DFT results

| Formula | Symmetry | Theory | Elastic constant C33 [GPa] | Elastic constant C44 [GPa] | Elastic constant C66 [GPa] | experiment |
|---|---|---|---|---|---|---|
| spinel cadmium selenochromite | - | rev-vdW-DF2 | 91.1 | 32.5 | 32.5 | - |
| chalcopyrite zinc tin diarsenide | - | vdW-DF2 | 64.7 | 32.6 | 32.6 | - |
| NASICON-type RbTi2(PO4)3 | - | rVV10 | 219 | 78.6 | 47.5 | - |
| alunite (KAl3(SO4)2(OH)6) | - | GGA-PBE | 53.9 | 32.7 | 61.3 | - |
| hexagonal rhenium diboride | - | r²SCAN0 | 1158 | 301 | 266 | C33 = 1023 GPa (hexagonal ReB2 type, 295 K, resonant ultrasound spectroscopy), C44 = 269 GPa (hexagonal ReB2 type, 295 K, resonant ultrasound spectroscopy), C66 = 241 GPa (hexagonal ReB2 type, 295 K, resonant ultrasound spectroscopy) |
| CrVO4-type indium orthovanadate | - | HSEsol | 160 | 51.6 | 38.3 | - |
| α-AgGaO2 | R-3m | BLYP | 349 | 21.0 | 60.9 | - |
| hexagonal V2GeC | P63/mmc | PBE+D3 | 312 | 168 | 89.8 | - |
| CeRhIn5 | P4/mmm | optB88-vdW | 116 | 39.4 | 36.1 | C33 = 141.4 GPa (tetragonal HoCoGa5 type, single crystal, 300 K, resonant ultrasound spectroscopy), C44 = 43.4 GPa (tetragonal HoCoGa5 type, single crystal, 300 K, resonant ultrasound spectroscopy), C66 = 41.8 GPa (tetragonal HoCoGa5 type, single crystal, 300 K, resonant ultrasound spectroscopy) |
| AlB2-type scandium diboride | P6/mmm | BLYP | 358 | 162 | 207 | - |
| L12 FeNi3 | - | B3LYP | 217 | 115 | 115 | C44 = 124 GPa (298 K) |
| hcp elemental terbium | - | GGA-PBEsol | 85.5 | 21.9 | 26.0 | C33 = 74.39 GPa (α, close-packed hexagonal, single crystal, 300 K), C44 = 21.6 GPa (295 K, measured values compiled by Hearmon) |